Calculated properties

Within r²SCAN+D3(BJ), CsTiO6I (space group P312) is found to have a static permittivity of 9. In3SbSeS (space group Cmcm) was studied in TM, where its calculated band gap equals 0.0 eV. Al4PAsSb2 (space group R3m) (under +1.2% shear between [1-100] and [11-20]) was studied in HSE06, where its lowest optical phonon at the zone centre (negative if imaginary) equals 47.32 cm⁻¹. Cu2TeI3Br3 (space group P1) was studied in rVV10, where its bulk modulus equals 19 GPa. Within r²SCAN0, LiFeBr4 (space group I-4) is found to have a net moment of 0.8 μB/atom. MgHgSi2Sb4 (space group I-4) was studied in r2SCAN, where its energy of formation equals 0.0 eV/atom. Within r2SCAN, Ti2Ge5C7 (space group R3m) (ε_biax = +2.4% in the (0001) plane, all other strains zero) is found to have a lowest optical phonon at the zone centre (negative if imaginary) of 60.97 cm⁻¹, a mean electronic relative permittivity of 10.22 and a long-wavelength refractive index (mean over directions) of 3.196. Within GW (G0W0@PBEsol), wolframite-type ScNbO4 (space group P2/c) is found to have a calculated smallest direct gap of 5.311 eV. Experiment gives it a band gap of 4.8 eV (monoclinic wolframite-type, powder, UV-vis diffuse reflectance). Rb2SeCl4I2 (space group I4/m) was studied in LDA (remark: doubtful), where its hole mass (harmonic mean over directions) equals 1.253 m_e. Within r2SCAN, gamma-P3N5 (-1% [100] uniaxial strain) is found to have a longest distance from N to its first shell of neighbours of 1.732 Å and a mean transverse strain of 0.082 %. Within PBEsol, Cd2SnS2Se (space group P3m1) (at the lattice parameters of Pb2SnS2Se) is found to have a mean distance to the nearest neighbour of 2.661 Å and a mean distance from the Cd site to its 6 nearest neighbours of 2.958 Å. Within B3LYP, KFeF6 (space group R-3m) is found to have a net moment of 0.4 μB/atom.